Computed values

[r2SCAN] C15 ZrCo2 [Fd-3m]: cell volume per atom = 14.0 Å^3/atom [measured: volume = 13.89 Å³/atom (diffraction)]
[vdW-DF-cx] Sr2Bi2Se5 [P-3m1]: cell volume per atom = 29.1 Å^3/atom
[r2SCAN] monoclinic V8N [C2/m]: cell volume per atom = 12.5 Å^3/atom
[r2SCAN] tetragonal TaMn3Pt12 [P4/mmm]: cell volume per atom = 15.1 Å^3/atom
[r2SCAN] FeB-type YNi: cell volume per atom = 20.1 Å^3/atom [measured: volume = 20.34 Å³/atom (diffraction)]
[r2SCAN+U] monoclinic CaLaMnNbO6 [Pc]: cell volume per atom = 12.8 Å^3/atom
[r2SCAN] monoclinic ordered Hf0.5Zr0.5O2 [P21]: cell volume per atom = 11.7 Å^3/atom
[r2SCAN] ZrRhZn [Cmcm]: cell volume per atom = 16.8 Å^3/atom
[r2SCAN] tetragonal Zr4O5N2 [I4cm]: cell volume per atom = 11.9 Å^3/atom
[r2SCANh] CuGa5Se8 [P-42m]: cell volume per atom = 23.8 Å^3/atom
[r2SCAN] MnP-type iridium monosilicide: cell volume per atom = 14.1 Å^3/atom [measured: volume = 13.99 Å³/atom (diffraction)]
[r2SCAN+U] trigonal BaZn2V2O8 [P-3]: cell volume per atom = 16.8 Å^3/atom
[r2SCAN] orthorhombic Li2Ba4Cd3P6 [Cmcm]: cell volume per atom = 25.2 Å^3/atom
[r2SCAN] tetragonal NbCd8Zn7Si16P32 [I-4]: cell volume per atom = 20.2 Å^3/atom
[r2SCAN] triclinic CuAl24B7N32 [P1]: cell volume per atom = 9.7 Å^3/atom
[r2SCAN] monoclinic Y15FeGe16O56 [Cm]: cell volume per atom = 11.0 Å^3/atom
[r2SCAN] orthorhombic magnesium metaborate [Pbcn]: cell volume per atom = 9.7 Å^3/atom
[r2SCAN] BiPtSe [P213]: cell volume per atom = 22.9 Å^3/atom
[r2SCAN] triclinic Zr3SnO8 [P1]: cell volume per atom = 11.9 Å^3/atom
[r2SCAN] monoclinic CdZn2S3 [Cc]: cell volume per atom = 21.3 Å^3/atom
[r2SCAN+rVV10] CuBi [Pmma]: cell volume per atom = 21.7 Å^3/atom
[PBE0] Ba2CaO3 [P-3m1]: cell volume per atom = 18.6 Å^3/atom
[PBEsol] cubic perovskite BaNbO3 [Pm-3m]: cell volume per atom = 13.5 Å^3/atom [measured: volume = 13.18 Å³/atom (diffraction)]
[r2SCAN] orthorhombic BaNi2Al5 [Immm]: cell volume per atom = 18.3 Å^3/atom
[r2SCAN] orthorhombic LiHgAsO4 [Cmcm]: cell volume per atom = 12.8 Å^3/atom
[r2SCAN] Zr3CBi [Cmcm]: cell volume per atom = 19.5 Å^3/atom
[r2SCAN] hexagonal MgNb2B6 [P6/mmm]: cell volume per atom = 9.4 Å^3/atom
[r2SCAN+rVV10] MgPdZn2 [I4/mmm]: cell volume per atom = 14.6 Å^3/atom
[r2SCAN] Zn4BeS5 [I-4]: cell volume per atom = 18.4 Å^3/atom
[r2SCAN+rVV10] CuBe2GaTe4 [I-4]: cell volume per atom = 24.5 Å^3/atom
[r2SCAN] orthorhombic Ni2CrSe4 [Imma]: cell volume per atom = 18.7 Å^3/atom
[r2SCANh] SnGeNb2(PO4)6 [R3]: cell volume per atom = 13.4 Å^3/atom